Computed values

Task: estimate the r²SCAN result for TaMnNiAl [No. 216].
Answer: N(E) within ~0.2 eV of EF 0.695 states/eV per atom and Fermi velocity averaged over the Fermi surface 3.111 10⁵ m/s

Q: What does GGA-PBE give for RuPt5GeSi5 [No. 6]?
A: The density ρ is 12.03 g/cm3, the average nearest-neighbour interatomic distance is 2.454 angstrom, the unit-cell edge length a is 6.083 angstrom, the b-axis lattice constant is 3.469 angstrom, the c lattice constant is 8.448 angstrom and the conventional unit cell angle β is 93.41 deg.

Q: What does MACE-MPA-0 (machine-learned potential) give for vanadium dioxide (VO2) [No. 225] (remark: without LO-TO splitting)?
A: The ω_max(Γ) is 434 cm⁻¹.
As measured, VO2 (low-temperature phase, P21/c) has a highest zone-centre phonon of 710 cm⁻¹ (infrared-active, E perpendicular to a_m, infrared spectroscopy).

Q: What does PBE+U give for CuMnAs2O7 [No. 5]?
A: The ΔHf is -1.61 eV/atom.

Q: What does GGA-PBE give for Mo4CoNi [No. 166] (remark: doubtful)?
A: The maximum site-projected spin moment is 0.149 Bohr magnetons.

Q: What does LDA give for SnGe5 [No. 156] (remark: doubtful: it includes the strain energy of another functional's geometry)?
A: The ΔHf is 0.06 eV/atom.

Q: What does PET-MAD-S 1.6 (machine-learned potential) give for Rb2AgPO4 [No. 11] (under 9 GPa pressure)?
A: The average volume per atom is 14.5 Å3/atom.

Task: estimate the PET-OMat-S (machine-learned potential) result for Hf2TiC3 [No. 10].
Answer: average volume per atom 11.8 Å3/atom

Task: estimate the GGA-PBEsol result for W2ReS6O3 [No. 65].
Answer: N(E) within ~0.4 eV of EF 0.369 states/eV per atom

Task: estimate the HSE result for PZT 50/50 (Pb2ZrTiO6) [No. 123] (under 9 GPa pressure).
Answer: theoretical bandgap energy 2.81 eV

Q: What does r2SCAN+D4 give for InGa3Se2S2 [P3m1] (-3% uniaxial strain along [1-100])?
A: The strain-induced change in total energy is 6.432 meV atom⁻¹ and the applied uniaxial stress (σ > 0 for tension) is -2.819 GPa.

Q: What does GGA-PBEsol give for a nanosheet of Mo2ReS5Se (uniaxial strain εxx = -1%, x ∥ shortest lattice vector)?
A: The N(E) within ~0.2 eV of EF is 0.500 states/eV per atom, the strain-induced change in total energy is 1.270 meV atom⁻¹ and the uniaxial stress (tension positive) is -1.048 N/m.

Task: estimate the PET-OMat-S (machine-learned potential) result for PdCoB2 [No. 31].
Answer: lowest optical phonon frequency at Γ (imaginary shown as negative) 132.4 cm⁻¹

Q: What does PBE+rVV10L give for Li2ZrWO6 [No. 146]?
A: The theoretical bandgap energy is 3.28 eV.

Task: estimate the GGA-PBEsol result for Cd2Hg2S3Se [No. 156].
Answer: average volume per atom 26.0 Å3/atom

Task: estimate the LDA result for PtNi3Si4 [No. 6] (under 2.5 GPa pressure).
Answer: N(E) within ~0.2 eV of EF 0.263 states/eV per atom

Q: What does MEAM (force field) give for MnFeCo2 [No. 119] (remark: not the ground state)?
A: The bulk modulus B is 193 GPa.

Q: What does r²SCAN give for PdNi [P-3m1] (-3% biaxial strain in the (0001) plane)?
A: The magnetic moment is 0.50 μB/atom.

Task: estimate the LDA result for beta-GaSe [P63/mmc].
Answer: ΔHf -0.54 eV/atom
In the lab, GaSe (phase not stated) shows a formation enthalpy of -161.2 kJ/mol.

Task: estimate the PET-OMat-S (machine-learned potential) result for Mg3Cd4SeTe6 [Cm].
Answer: lowest optical phonon frequency at Γ (imaginary shown as negative) 30.26 cm⁻¹

Task: estimate the vdW-DF-cx result for Li2FeNiO4 [No. 119] ((110) plane strained biaxially by +1.6%).
Answer: magnetic moment 0.44 μB/atom

Task: estimate the GGA-PBEsol result for LiCaCrF6 [No. 163] (AFM stacking of FM (0001) layers).
Answer: average volume per atom 12.1 Å3/atom

Q: What does r²SCAN give for ordered Si0.375Ge0.625 [No. 25]?
A: The average volume per atom is 21.7 Å3/atom.

Q: What does AM05 give for ordered ZnS0.75Se0.25 [No. 156] ((0001) plane strained biaxially by +0.5%)?
A: The strain-induced change in total energy is 0.343 meV atom⁻¹ and the mean in-plane stress (negative in compression) is 0.550 GPa.

Task: estimate the r²SCAN result for CdSiSb2 [No. 156] (in the CdSiBi2 lattice).
Answer: N(E) within ~0.2 eV of EF 0.398 states/eV per atom and Fermi velocity averaged over the Fermi surface 3.625 10⁵ m/s

Task: estimate the LDA result for lead selenide (PbSe) [No. 63].
Answer: ΔHf -0.48 eV/atom
When PbSe (Fm-3m) is measured, the formation enthalpy is -0.5332 eV/atom (298 K).

Q: What does r²SCAN give for MnP-type FeP [Pnma]?
A: The maximum site-projected spin moment is 1.125 Bohr magnetons.
In experiments on it, the ordered moment is 0.4 μB (orthorhombic MnP-type, for Fe, neutron powder diffraction).

Q: What does GGA-PBEsol give for BaCaZr2O6 [No. 38] (remark: doubtful)?
A: The reciprocal of the direction-averaged inverse hole effective mass is 1.846 m₀.

Q: What does GGA-PBEsol give for a nanosheet of Nb4S3O5 (remark: without LO-TO splitting)?
A: The ω_max(Γ) is 664 cm⁻¹.

Task: estimate the GW (G0W0@LDA) result for Au4NBr [No. 215].
Answer: theoretical min. direct gap 1.879 eV

Q: What does GGA-PBE give for indium antimonide (InSb) (-2% strain applied along the [001] axis)?
A: The strain-induced change in total energy is 1.726 meV atom⁻¹ and the applied uniaxial stress (σ > 0 for tension) is -0.675 GPa.

Task: estimate the r2SCAN+D3(BJ)-ATM result for w-BN [P63mc] (+1.6% biaxial strain in the (10-10) plane).
Answer: lowest optical phonon frequency at Γ (imaginary shown as negative) 482.5 cm⁻¹ and ε∞ (isotropic average) 4.494
In the lab, unstrained BN (cubic, F-43m) shows an electronic permittivity of 4.5 (300 K).